Q: What does DFT-r2SCAN give for beryllium (P6₃/mmc, No. 194) (at a pressure of 10 GPa) (remark: without LO-TO splitting)?
A: The highest optical phonon frequency at Γ is 774 1/cm.

Q: What does DFT-PBEsol give for PtCuAl₂ (P6̄m2, No. 187) (remark: without LO-TO splitting)?
A: The highest optical phonon frequency at Γ is 343 1/cm.

Task: estimate the MEAM (force field) result for wurtzite AlN (P63mc) (at 8 GPa) (remark: without LO-TO splitting).
Answer: highest optical phonon frequency at Γ 856 1/cm
When AlN (F-43m) is measured, the highest zone-centre phonon is 646 cm⁻¹ (film, infrared spectroscopic ellipsometry).

Q: What does DFT-PBEsol give for CuPt-ordered InP₀.₅As₀.₅ (remark: without LO-TO splitting)?
A: The highest optical phonon frequency at Γ is 301 1/cm.

Task: estimate the DFT-PBEsol result for anti-CdCl2-type dicesium oxide (at a pressure of 3 GPa) (remark: without LO-TO splitting).
Answer: highest optical phonon frequency at Γ 303 1/cm

Q: What does DFT-PBEsol give for InAl₂PAs₂ (P3m1, No. 156) (under uniaxial strain of -1.5% in the [11̄00] direction) (remark: without LO-TO splitting)?
A: The highest optical phonon frequency at Γ is 415 1/cm.

Task: estimate the PET-OMAD-S (machine-learned potential) result for L12 trinickel silicide (remark: without LO-TO splitting).
Answer: highest optical phonon frequency at Γ 339 1/cm

Task: estimate the PET-OMAD-S (machine-learned potential) result for K₄BeP₂ (R3̄m, No. 166) (remark: without LO-TO splitting).
Answer: highest optical phonon frequency at Γ 860 1/cm

Q: What does PET-MAD-S 1.6 (machine-learned potential) give for δ′-niobium(III) nitride (+1% (0001) biaxial strain) (remark: without LO-TO splitting)?
A: The highest optical phonon frequency at Γ is 660 1/cm.

Q: What does DFT-r2SCAN give for NaCl-type hafnium(IV) carbide (at a pressure of 16 GPa) (remark: without LO-TO splitting)?
A: The highest optical phonon frequency at Γ is 473 1/cm.

Q: What does DFT-PBEsol give for LiScS₂ (R3̄m, No. 166) (at a pressure of 8 GPa) (remark: without LO-TO splitting)?
A: The highest optical phonon frequency at Γ is 398 1/cm.

Task: estimate the DFT-PBEsol result for TiNiSn (F-43m) (on the lattice of HfNiSn) (remark: without LO-TO splitting).
Answer: highest optical phonon frequency at Γ 216 1/cm
Experimentally, unstrained TiNiSn (F-43m) has a highest zone-centre phonon of 255 cm⁻¹ (Raman spectroscopy).